HSE06+D3 run on trigonal As1 Cl1 Se1 (space group P3m1), at 3 GPa finished: lattice parameter a = 3.637 Å, unit-cell edge length c = 5.774 Å, calculated density = 4.755 g/cm^3, mean NN distance = 2.589 Å, distance from selenium to the closest atom in its first coordination shell = 2.545 Å, d_max from Se to its first coordination shell = 2.545 Å
r²SCAN run on rhombohedral Al2 O3 (space group R3m) finished: lattice parameter a = 3.002 Å, unit-cell edge length c = 17.32 Å, calculated density = 3.756 g/cm^3, mean NN distance = 1.863 Å, distance from aluminum to the closest atom in its first coordination shell = 1.734 Å, d_max from Al to its first coordination shell = 1.984 Å; vs experiment: Al2 O3 (phase not stated): density 3.98 g/cm³ (single crystal, whisker)
r2SCAN+D3(BJ) run on SiSe2 (space group I-42d) finished: lattice parameter a = 5.772 Å, unit-cell edge length c = 9.177 Å, calculated density = 4.042 g/cm^3, mean NN distance = 2.283 Å, shortest interatomic distance involving Si = 2.283 Å; vs experiment: SiSe2 (phase not stated): density 3.665 g/cm³
r²SCAN run on rhombohedral In2 N1 Sc2 (space group R-3m) finished: lattice parameter a = 3.292 Å, unit-cell edge length c = 30.35 Å, calculated density = 5.832 g/cm^3, mean NN distance = 2.467 Å
r²SCAN run on Cd2SSe (space group I41/amd) finished: lattice parameter a = 5.576 Å, unit-cell edge length c = 11.13 Å, calculated density = 6.447 g/cm^3, mean NN distance = 2.724 Å, avg. distance from Se to its 6 NNs = 2.814 Å
r²SCAN run on KYS2 (space group R-3m) finished: lattice parameter a = 4.043 Å, unit-cell edge length c = 21.95 Å, calculated density = 3.081 g/cm^3, mean NN distance = 2.872 Å, distance from potassium to the closest atom in its first coordination shell = 3.189 Å, d_max from K to its first coordination shell = 3.189 Å; vs experiment: a = 4.022, c = 21.85 Å (α-NaFeO2 type)
HSE06 run on AgAlS2 (space group P3m1), -1.6% biaxial strain in the (11-20) plane finished: lattice parameter a = 3.487 Å, unit-cell edge length c = 6.744 Å, calculated density = 4.587 g/cm^3, mean NN distance = 2.378 Å, distance from aluminum to the closest atom in its first coordination shell = 2.349 Å, d_max from Al to its first coordination shell = 2.472 Å; vs experiment: unstrained AgAlS2 (chalcopyrite, I-42d): density 3.94 g/cm³; unstrained AgAlS2 (P3m1): a = 3.5, c = 6.84 Å (diffraction)
HSE06 run on orthorhombic Al1 As2 Ga3 Sb2 (space group Pmm2), +1.6% biaxial strain in the (100) plane finished: lattice parameter a = 4.153 Å, b = 4.254 Å, unit-cell edge length c = 12.01 Å, calculated density = 4.925 g/cm^3, mean NN distance = 2.549 Å, distance from aluminum to the closest atom in its first coordination shell = 2.508 Å
r²SCAN run on hexagonal Ge1 Mn2 (space group P6_3/mmc), +0.5% biaxial strain in the (0001) plane finished: lattice parameter a = 4.267 Å, unit-cell edge length c = 5.279 Å, calculated density = 7.281 g/cm^3, mean NN distance = 2.522 Å, distance from germanium to the closest atom in its first coordination shell = 2.464 Å, d_max from Ge to its first coordination shell = 2.795 Å
r²SCAN run on Be3ZnS2Se2 (space group R3m), -3% biaxial strain in the (0001) plane finished: lattice parameter a = 3.527 Å, unit-cell edge length c = 36.36 Å, calculated density = 3.999 g/cm^3, mean NN distance = 2.160 Å, distance from beryllium to the closest atom in its first coordination shell = 2.095 Å, d_max from Be to its first coordination shell = 2.217 Å
r²SCAN run on rhombohedral S3 Sc2 (space group R-3c), -0.8% biaxial strain in the (11-20) plane finished: lattice parameter a = 6.427 Å, unit-cell edge length c = 17.48 Å, calculated density = 2.942 g/cm^3, mean NN distance = 2.544 Å, distance from sulfur to the closest atom in its first coordination shell = 2.544 Å, d_max from S to its first coordination shell = 2.616 Å; vs experiment: unstrained S3 Sc2 (orthorhombic, Fddd): density 2.91 g/cm³ (298 K)
r²SCAN run on Cu2ZnPbSe4 (space group I-4), at 4 GPa finished: lattice parameter a = 5.648 Å, unit-cell edge length c = 11.31 Å, calculated density = 6.585 g/cm^3, mean NN distance = 2.405 Å, distance from selenium to the closest atom in its first coordination shell = 2.355 Å, d_max from Se to its first coordination shell = 2.676 Å
r²SCAN run on orthorhombic Mo1 Ru2 Ta4 W1 (space group Amm2) finished: lattice parameter a = 3.183 Å, b = 6.382 Å, unit-cell edge length c = 12.74 Å, calculated density = 15.46 g/cm^3, mean NN distance = 2.752 Å
HSE06 run on monoclinic Al1 O4 W1 (space group C2/m) finished: lattice parameter a = 9.096 Å, b = 5.707 Å, unit-cell edge length c = 4.553 Å, calculated density = 7.730 g/cm^3, mean NN distance = 1.897 Å, angle β between the conventional lattice vectors a and c = 92.38 °; vs experiment: a = 9.069, b = 5.705, c = 4.541 Å (X-ray diffraction, on the paper's own axes), density 7.69 g/cm³ (single crystal)
HSE06 run on Mg3HgTe4 (space group P-43m) finished: lattice parameter a = 6.488 Å, calculated density = 4.767 g/cm^3, mean NN distance = 2.803 Å, distance from magnesium to the closest atom in its first coordination shell = 2.797 Å, d_max from Mg to its first coordination shell = 2.797 Å
r²SCAN run on rhombohedral Ba1 Ca3 Ge8 (space group R32), -1.5% uniaxial strain along [0001] finished: lattice parameter a = 9.576 Å, unit-cell edge length c = 11.11 Å, calculated density = 4.736 g/cm^3, mean NN distance = 2.705 Å, distance from germanium to the closest atom in its first coordination shell = 2.470 Å, d_max from Ge to its first coordination shell = 2.508 Å